Computed values

When N-phase sodium niobate is calculated with HSE06, the calculated least direct gap is 4.28 eV. Experiment gives NaNbO3 (Pbcm) a smallest direct gap of 4.45 eV (295 K, spectroscopic ellipsometry). When Ca3 N1 Sb1 (No. 194) is calculated with HSE06, the calculated least direct gap is 1.23 eV. We ran HSE06 on B1 Cl3 F4 Sn2 (No. 157) and found that its calculated least direct gap is 3.53 eV. When Bi1 Cl1 I2 (No. 12) is calculated with HSE06, the calculated least direct gap is 2.52 eV. We ran PBE0 on tantalum oxyphosphate (TaO(PO<sub>4</sub>)) (No. 129) and found that its calculated least direct gap is 6.80 eV and its density is 5.80 g/cm³. We ran HSE06 on Br2 Se2 Zn3 (No. 115) and found that its calculated least direct gap is 3.15 eV. When Fe3 S4 Se2 (No. 14) is calculated with HSE06, the calculated least direct gap is 2.42 eV. When Li1 Na1 Se1 (No. 62) is calculated with GGA-PBE, the calculated least direct gap is 2.45 eV. We ran HSE06+D3 on H6 K2 Li1 Sc1 (No. 225) and found that its calculated least direct gap is 4.42 eV, its density is 1.75 g/cm³ and its energy above competing phases is 84 meV/atom. When SnClF (Pnma) is calculated with HSE06, the calculated least direct gap is 4.22 eV. When Al1 Ba1 Be1 I7 (No. 1) is calculated with r2SCAN+rVV10, the calculated least direct gap is 3.56 eV. We ran HSE06 on rubidium auride (RbAu) (No. 221) and found that its calculated least direct gap is 1.81 eV. When CuPt-ordered GaAs<sub>0.5</sub>P<sub>0.5</sub> (No. 160) is calculated with HSE06, the calculated least direct gap is 1.86 eV. In the lab, GaAs0.5P0.5 (alloy, F-43m) shows a smallest direct gap of 2.04 eV (polycrystal, 1e+17 carriers per cm³, 300 K, electroreflectance). We ran HSE06 on In3SCl (R3c) and found that its calculated least direct gap is 1.29 eV. When Ba3 O26 Si4 Ta6 (No. 189) is calculated with r²SCAN, the calculated least direct gap is 3.63 eV. We ran HSE06 on Ca1 In2 Te4 (No. 66) and found that its calculated least direct gap is 1.82 eV. When Ag1 K1 O2 (No. 63) is calculated with HSE06, the calculated least direct gap is 3.08 eV. We ran HSE06 on brannerite-type magnesium metavanadate and found that its calculated least direct gap is 4.07 eV. When Ba2 La1 Nb1 O6 (No. 14) is calculated with HSE06, the calculated least direct gap is 4.68 eV. We ran HSE06 on α-zirconium nitride chloride (No. 59) and found that its calculated least direct gap is 2.92 eV. Experiment gives ZrNCl (R-3m) a smallest direct gap of 3.4 eV (at an unstated temperature, by optical absorption). We ran HSE06 on Au1 Rb1 Te2 (No. 127) and found that its calculated least direct gap is 1.71 eV. When B2 C2 Ca1 (No. 140) is calculated with HSE06, the calculated least direct gap is 1.67 eV, the density is 2.70 g/cm³ and the energy above competing phases is -61 meV/atom. We ran HSE06 on Cl1 F2 I1 (No. 62) and found that its calculated least direct gap is 3.19 eV. When In1 P1 S1 Zn1 (No. 160) is calculated with HSE06, the calculated least direct gap is 1.68 eV, the density is 4.37 g/cm³ and the energy above competing phases is 64 meV/atom. When Bi3 F18 Rb4 Tl5 (No. 143) is calculated with GGA-PBEsol, the calculated least direct gap is 3.96 eV and the calculated band gap with spin-orbit coupling is 3.18 eV. We ran HSE06 on Na2CuP (Cmcm) and found that its calculated least direct gap is 1.48 eV. We ran HSE06 on Cu2 Rb1 S4 V1 (No. 40) and found that its calculated least direct gap is 2.22 eV. When it is measured, the band gap is 1.45 eV (optical measurement). When Ba1 Hg1 Rb2 Sb2 (No. 26) is calculated with HSE06, the calculated least direct gap is 0.24 eV. When BeICl (I41/acd) is calculated with HSE06, the calculated least direct gap is 5.65 eV. When RbClF6 (R-3) is calculated with HSE06, the calculated least direct gap is 4.61 eV. We ran HSE06 on tantalum oxide dichloride (TaOCl<sub>2</sub>) (No. 12) and found that its calculated least direct gap is 1.93 eV and its calculated band gap with spin-orbit coupling is 1.82 eV. When Al1 B2 Bi1 S6 (No. 1) is calculated with HSE06, the calculated least direct gap is 2.86 eV and the calculated band gap with spin-orbit coupling is 2.37 eV.